First-principles data

formula; symmetry; functional; remark; formation energy [eV/atom]; observed
Pb2ZrTiO6; Pmm2; MACE-MPA-0 (machine-learned potential); doubtful: it relaxed to a cell whose proportions differ from the given one's by over 8%; -2.52; -
B6Al2P7As; P3m1; r2SCAN; -; -0.26; -
ordered Hg0.5Zn0.5Se0.5Te0.5; R3m; PBE; -; -0.32; -
TiTa2NbN4; P2/m; PW91; -; -1.38; -
Sr2Co2Zn5F18; P-1; PBE+U; -; -2.88; -
SnPb2CGe2; I-4m2; PBE; doubtful: it includes the strain energy of another functional's geometry; 0.69; -
ordered In0.75Al0.25P0.5As0.5; R3m; SevenNet-l3i5 (machine-learned potential); -; -0.29; -
ordered NaTa0.5Nb0.5O3; Pmm2; LAK; doubtful: it includes the strain energy of another functional's geometry; -2.83; -
intermetallic Pd2Ga; P-62m; r2SCAN; -; -0.60; Pd2Ga (Pnma): formation enthalpy -193.2 kJ/mol (powder, direct synthesis calorimetry)
ordered Sn0.5Ge0.5; P6_3mc; PBE; -; 0.06; -
HfZrNbN3; P3m1; PBE; -; -1.45; -
Ta4AlGeC2; P-6m2; SCAN; doubtful: it includes the strain energy of another functional's geometry; -0.50; -
ordered PbTe0.5S2.5; C2/c; PBE; doubtful: it includes the strain energy of another functional's geometry; -0.08; -
Ga3Al2N2Sb3; Cm; PBEsol; -; -0.18; -
W2Se3Te; P3m1; optB88-vdW; doubtful: it includes the strain energy of another functional's geometry; -0.38; -
intermetallic Ni2Ga; P6_3/mmc; PW91; doubtful: it includes the strain energy of another functional's geometry; -0.28; -
titanium cobalt silicide Ti7CoSi8; Pm; LDA; doubtful: it includes the strain energy of another functional's geometry; -0.74; -
Ga3AsSb2; I-4m2; AM05; -; -0.18; -
CsMn2P6O18; P-1; PBE+U; -; -2.60; -
GaAlNP; P3m1; r2SCAN; -; -0.58; -
WS2; R-3m; rev-vdW-DF2; -; -0.68; WS2 (C7, P63/mmc): formation enthalpy -259.4 kJ/mol (298.15 K)
SrZrB4C4; P4/m; PET-OMAD-S (machine-learned potential); -; -0.29; -
CsNbSe3; Pm-3m; vdW-DF-cx; -; -0.95; -
CsKAgSbCl6; P4_2/mmc; PET-OMat-S (machine-learned potential); -; -1.40; -